DFT results

Measurements on undoped Cu3LiTe4Ti (P-43m) find a band gap of 1.34 eV (powder, diffuse reflectance). Calculations on a sulfur atom occupying a tellurium lattice site in Cu3LiTe4Ti (space group P-43m, No. 215) (1 out of 16) with HISS yield a calculated largest spacing between adjacent energy levels near the Fermi level of 1.843 eV and a calculated energy gap between occupied and unoccupied states of 1.843 eV.